Computed values

Crystal, Space group, System, Method, Remark, Result, observed
SrCuVF6, P-31c, -, PBE+U, -, formation energy from the elements -3.08 eV atom⁻¹, -
Pb5HgSTe5, Cm, -, PBE0@PBE, -, calculated Eg (direct) 1.866 eV, -
cubic TiN (titanium nitride), "Fm-3m, cubic", keeping the ZrN lattice, r2SCAN meta-GGA, -, electronic density of states near the Fermi level (within about 0.2 eV) 0.592 states/eV per atom; mean Fermi speed 5.435 10⁵ m/s, -
1T-PtTe2, -, -, rev-vdW-DF2, without LO-TO splitting, highest-frequency Γ mode without LO–TO splitting 164 cm-1, -
LiZnPO4, I-4, +1% uniaxial strain along [001], DFT (PBEsol), -, average transverse strain -0.438 %, -
orthorhombic VW2NbS8 (vanadium tungsten niobium sulfide), "Pmm2, orthorhombic", (010) plane strained biaxially by +0.75%, PBE+D3(BJ), -, unit-cell parameter a 3.212 Å; b-axis length 11.85 Å; lattice parameter c 5.573 Å; mass density 6.011 g/cm^3; ⟨dNN⟩ 2.395 Å; shortest V–neighbor distance in the first coordination shell 2.358 Å, -
Ga4PAs2Sb, Pm, -, PET-OMat-S (machine-learned potential), -, elastic Debye temperature θD 311.2 K, -
orthorhombic SnZr2GeO8, "Cmm2, orthorhombic", -, DFT (PBEsol), -, mass density 5.901 g/cm^3; ⟨dNN⟩ 1.984 Å; unit-cell parameter a 6.670 Å; b-axis length 6.691 Å; lattice parameter c 6.328 Å; avg. NN distance at the Zr site (6 neighbors) 2.093 Å, -
cubic Fe4P (iron phosphide), "P-43m, cubic", -, DFT (PBE), -, spin polarization near the Fermi level -24.07 %; largest local magnetic moment (spin contribution) 1.975 Bohr magnetons, -
hexagonal Na6MnP4 (sodium manganese phosphide), "P6_3mc, hexagonal", -, DFT (PBE), -, largest local magnetic moment (spin contribution) 1.540 Bohr magnetons, -
antifluorite K2Te, -, (110) plane strained biaxially by -1%, DFT (PBE), -, mean atomic volume 46.1 Å³/atom, unstrained K2Te (Fm-3m): volume 45.15 Å³/atom (diffraction)
trigonal AuAgB2C2, "P-3m1, trigonal", (0001) plane strained biaxially by -2%, r²SCAN+rVV10, -, electronic density of states near the Fermi level (within about 0.2 eV) 0.225 states/eV per atom, -